Computed values

| Compound | Space group | Case | experiment | Theory | Remark | Result |
|---|---|---|---|---|---|---|
| Pb2HfTiO6 | Amm2 | neutral Pb vacancy, 30-atom cell, from the pure elements | - | SevenNet-l3i5+D3(BJ) (machine-learned potential) | - | formation energy E_f 4.08 eV |
| orthorhombic TaW3Mo(010) surface | Fmm2 | 4.5 Å film | - | DFT-PBEsol | - | electron work function 4.69 eV |
| Mo2Pt4NiSi5 | Pm | Sb substituting for Si (site 5 of 5), 1 in 10 | - | AM05 | doubtful: it includes the strain energy of another functional's geometry | substitutional energy 1.06 eV |
| CsCl-type LiAg(110) surface | Pm-3m | 13.4 Å film | - | DFT-r2SCAN | - | electron work function 3.48 eV |
| monoclinic Pt4Ni3PdSi8 | Pm | - | - | DFT-PBEsol | - | atomic volume 13.7 Å^3/atom |
| cubic magnesium arsenide | Pn-3m | - | - | DFT-PBEsol | doubtful | average electronic part of the relative permittivity 10.14; mean long-wavelength refractive index 3.184 |
| monoclinic HfO2 | P21/c | - | a = 5.117, b = 5.175, c = 5.291 Å (on the paper's own axes) | DFT-PBE | - | unit cell dimension a 5.144 Å; lattice parameter b 5.195 Å; length of lattice vector c 5.336 Å |
| monoclinic Ge3SSeTe | Cm | - | - | DFT-PBEsol | doubtful: the gap is so narrow that the bands may be crossed or inverted | calculated lowest direct band-gap energy E_dir 0.077 eV |
| tetragonal Hf2Ge | I4/mcm | Ge_i (q = 0) defect, 24-atom cell | - | DFT-r2SCAN | - | D(E) averaged from about 0.4 eV below to about 0.4 eV above EF 0.421 states/eV per atom |
| tetragonal Ru2PtCoAl2(110) surface | P4mm | 8.2 Å film | - | DFT-PBEsol | - | electron work function 4.75 eV |
| β′-AgZn | Pm-3m | - | - | DFT-PBEsol | doubtful | D(E) averaged from about 0.4 eV below to about 0.4 eV above EF 0.230 states/eV per atom |
| HfZrO4 | Pc | (010) surface, 10.1 Å film | - | DFT-PBE | - | electron affinity χ 3.67 eV |
| CrSb2 | Pnnm | (001) surface, 4.7 Å film | - | DFT-PBEsol | not the ground state | D(E) averaged from about 0.2 eV below to about 0.2 eV above EF 0.507 states/eV per atom; electron spin polarization in an energy window around EF 47.30 %; maximum spin magnetic moment on a single atom 3.448 Bohr magnetons |
| hexagonal YNb6Sn6 | P6/mmm | - | - | DFT-PBEsol | - | D(E) averaged from about 0.4 eV below to about 0.4 eV above EF 0.427 states/eV per atom |
| hexagonal tungsten mononitride(10-10) surface | P6_3/mmc | 9.8 Å film | - | DFT-PBEsol | - | surface energy γ 2.34 J m-2 |
| trigonal ordered Ga0.5Al0.5Sb(11-20) surface | P3m1 | 8.8 Å film | - | r2SCAN+rVV10 | - | ionization potential 5.15 eV |
| tungsten diselenide | - | 2D sheet | - | PW91 | - | ionization potential 5.15 eV |
| tetragonal AuInSn | I4mm | - | - | PET-MAD-S 1.6 (machine-learned potential) | - | atomic volume 23.0 Å^3/atom |
| monoclinic BiSbSe2Te | P2/m | - | - | DFT (LDA) | - | atomic volume 28.3 Å^3/atom |
| InGaS2 | Pmn21 | neutral In vacancy, 32-atom cell | - | DFT-PBEsol | doubtful | calculated largest spacing between adjacent energy levels near the Fermi level 0.974 eV; calculated energy of the lowest unoccupied state relative to the highest occupied state 0.000 eV |
| trigonal ZrTa5C6 | P-3m1 | - | - | r2SCAN+D3(BJ) | - | D(E) averaged from about 0.4 eV below to about 0.4 eV above EF 0.280 states/eV per atom |
| monoclinic ordered Zn0.8Cd0.2S0.8Se0.2 | Cm | - | - | DFT-PBEsol | - | directionally averaged hole effective mass (harmonic mean) 0.326 m_0; energy relative to the composition-weighted average of Cd5S4Se and Zn5S4Se in their Imm2 forms 7.764 meV per atom |
| Pt | Fm-3m | (001) surface, 5.9 Å film | - | revPBE | - | D(E) averaged from about 0.2 eV below to about 0.2 eV above EF 1.819 states/eV per atom |
| Na3SbS4 | I-43m | (001) surface, 10.7 Å film | - | PET-OMAD-S+D3(BJ) (machine-learned potential) | - | surface energy γ 0.51 J m-2 |